According to r2SCAN+rVV10, barium hexafluorostannate (space group R$\bar{3}$m, #166) has a heat of formation of -3.41 eV per atom.

At the r2SCAN+rVV10 level, BaBi2W4O16 (space group C2/c) shows a heat of formation of -2.29 eV per atom.

Experiment gives LiNO3 (R-3c) a formation enthalpy of -482.9 kJ/mol (298.15 K, National Bureau of Standards evaluation of thermochemical measurements). According to r2SCAN, lithium nitrate (space group R$\bar{3}$c, #167) has a heat of formation of -1.03 eV per atom.

At the r2SCAN level, Sc$_{12}$Co$_6$Te (space group Im$\bar{3}$, #204) shows a heat of formation of -0.28 eV per atom.

At the r2SCAN+rVV10 level, Ga$_4$SnSb$_2$Te (space group I$\bar{4}$, #82) shows a heat of formation of -0.18 eV per atom.

At the r2SCAN level, IrIn$_2$ (space group Fm$\bar{3}$m, #225) shows a heat of formation of -0.28 eV per atom.

At the PBEsol level, C15 HfNi$_2$ shows a heat of formation of -0.50 eV per atom.

At the r2SCAN level, TiNb12Al3 (space group Pmmm) shows a heat of formation of -0.19 eV per atom.

At the r2SCAN level, La$_5$Cu$_{19}$P$_{12}$ (space group P$\bar{6}$2m, #189) shows a heat of formation of -0.61 eV per atom.

When Ag2MoO4 (Fd-3m) is measured, the formation enthalpy is -840.6 kJ/mol (298.15 K). At the r2SCAN level, Ag2MoO4 (space group Fd-3m) shows a heat of formation of -1.32 eV per atom.

At the r2SCAN level, NaLiB$_2$N$_2$H$_{10}$ (space group P$\bar{1}$, #2) shows a heat of formation of -0.43 eV per atom.

Experimentally, ZnGeP2 (I-42d) has a formation enthalpy of -96.7 kJ/mol. According to r2SCAN, chalcopyrite ZnGeP2 (space group I-42d) has a heat of formation of -0.29 eV per atom.

According to HSE06, GaPSe2S2 (space group P222) has a heat of formation of -0.42 eV per atom.

At the r2SCAN+rVV10 level, SrFeC (space group P4/nmm, #129) shows a heat of formation of 0.06 eV per atom.

According to HSE06+D3, Cd$_5$TeS$_4$ (space group I$\bar{4}$m2, #119) has a heat of formation of -0.67 eV per atom.

According to r2SCAN+U, perovskite HoVO$_3$ has a heat of formation of -3.33 eV per atom.